[MACE-MPA-0 (machine-learned potential)] indium aluminum oxide (InAl3O6) (space group R3), +1.6% (0001) biaxial strain: mean atomic volume = 9.9 Å³ per atom
[CHGNet 0.3.0 (machine-learned potential)] L12 LiAl3, uniaxially strained by +1.5% along [111] (remark: without LO-TO splitting): highest-frequency Γ mode without LO–TO splitting = 339 1/cm
[PBEsol] cesium sodium indium iodide (Cs2NaInI6) (space group P4/mmm): mean atomic volume = 43.5 Å³ per atom
[r2SCAN+rVV10] HfZrS4, sheet (remark: doubtful): average electron effective mass = 0.48 m0
[r2SCAN+rVV10] scandium indium aluminum nitride (Sc2InAlN4) (space group Cmmm): bulk modulus = 216 GPa
[r²SCAN] SnHfSi2O8 (space group Pmmm): theoretical band gap = 2.40 eV
[PET-MAD-S 1.6 (machine-learned potential)] vanadium nitride (VN) (space group P4/nmm): mean atomic volume = 8.6 Å³ per atom; vs observed: VN (Fm-3m): volume 8.77 Å³/atom (diffraction)
[PBEsol] InGaNSb (space group R3m), uniaxially strained by -1.6% along [0001]: a-axis lattice constant = 3.895 Å, unit-cell parameter c = 19.45 Å, density ρ = 6.242 g/cc, average nearest-neighbor distance = 2.178 Å, shortest bond length from Sb to its first coordination sphere = 2.556 Å, longest Sb bond length in the first coordination shell = 2.827 Å
[rev-vdW-DF2] Ge2SeTe, sheet, +2% biaxial strain in its plane: IP = 4.71 eV
[PET-MAD-S 1.6+D3(BJ) (machine-learned potential)] Cd2Hg2SeTe3 (space group R3m), -0.75% (0001) biaxial strain: mean atomic volume = 32.9 Å³ per atom
[PBEsol] SiO2 (space group P6222), -2% biaxial strain in the (0001) plane: theoretical minimum vertical band gap = 5.626 eV; vs observed: unstrained SiO2 (P42/mnm): optical gap 8.75 eV (single crystal, 290 K, optical absorption threshold)
[PBE+D3(BJ)] titanium platinum sulfide (TiPtS4) (space group P2/m), pressurized to 3 GPa: mean atomic volume = 17.1 Å³ per atom
[PBEsol] Pb3Se2Te (space group Immm) (remark: doubtful: it includes the strain energy of another functional's geometry): E_f = -0.46 eV atom⁻¹
[SevenNet-0 (machine-learned potential)] lithium tantalum niobium sulfide (Li2TaNbS6) (space group R3): lowest ω_opt(Γ) (< 0 if imaginary) = 60.64 1/cm
[PBEsol] MoTiIrAl6 intermetallic (space group P2), pressurized to 7.5 GPa: theoretical band gap = 0.00 eV
[r²SCAN] Sc3InN4 (space group R-3m): mean atomic volume = 11.8 Å³ per atom